DFT results

Formula; Symmetry; System; Theory; Remark; Result; experiment
calcite-type AlBO3; -; -; r2SCAN meta-GGA; -; atomic volume 7.9 Å³ per atom; volume 7.91 Å³/atom (diffraction)
Zr2Cd3; I4/mmm; spin-orbit: if heavy; r2SCAN with the coupling to phonons; -; Sommerfeld coefficient γ (r2SCAN, SOC-corrected where applicable) 11.44 mJ/(mol K²); -
Bi2Nb2O9Sr; Cmc21, no. 36; -; HSEsol; without LO-TO splitting; highest phonon wavenumber at q = 0 (without LO–TO splitting) 922 cm-1; -
Hg6Pr; P4/mmm, no. 123; (100) surface plane; r2SCAN meta-GGA; -; E_surf 0.50 J m⁻²; -
Au2S2Sb; C2/m, no. 12; -; a photodiode's simulation (drift-diffusion, with HSE06's gap and carriers and r2SCAN's spectrum); -; "bandwidth-efficiency product 0.00 GHz; QE at 980 nm 0.00 %"; -
AgAl8; I4/mmm, no. 139; -; r2SCAN meta-GGA; -; net magnetic moment μ 0.00 Bohr magnetons per atom; -
O5Sc2Ti; Cmcm, no. 63; -; a learned potential, harmonic, on a structure that the potential relaxed and DFT didn't; -; "frequency of the softest zone-centre optic mode with a machine-learning interatomic potential (negative when imaginary) 116 cm-1; maximum phonon frequency at Γ from a machine-learned interatomic potential (no NAC) 808 cm-1; phonon ω_min over cell-doubling q (ML potential, < 0 if imaginary) 66 cm-1; frequency of the most unstable phonon mode with a machine-learned interatomic potential (negative, or 0 if all modes are stable) 0 cm-1; maximum phonon frequency (machine-learning potential) 911 cm-1; average vibrational frequency calculated with a machine-learned force field 397 cm-1"; -
Al4Cr2O12Zn3; C2/m, no. 12; -; r2SCAN+U; -; atomic volume 9.7 Å³ per atom; -
SrZnOTe; Cmcm; -; MPB, on r2SCAN with the gap of HSE06; -; min. pitch of two adjacent waveguides operating at 532 nm 536 nm; -
B6CdHfO18Sr6; R-3, no. 148; -; HSE06, on the structure from r2SCANh, of the electrons alone, at long wavelengths; -; "n (HSE06) 1.735; birefringence at the HSE06 level 0.032"; -
AgCd2InSe4; I-42m, no. 121; -; HSE06 hybrid DFT; -; "HSE06 Fermi surface complexity factor for electrons 0.9; smallest principal electron effective mass (HSE06) 0.11 m₀; HSE06 electron effective mass along the heaviest direction 0.11 m₀; smallest HSE06 direct gap between the first and second conduction bands near the band edge 2.37 eV; assured electron complexity factor (HSE06) 0.9; assured m*_DOS,e (HSE06) 0.10 m₀"; -
Ga2Mg; P6/mmm, no. 191; -; r2SCAN, for the best-conducting or the mean polarisation; -; energy ħω_pl of the lowest plasma resonance (highest-conductivity or mean polarisation) 13.62 eV; -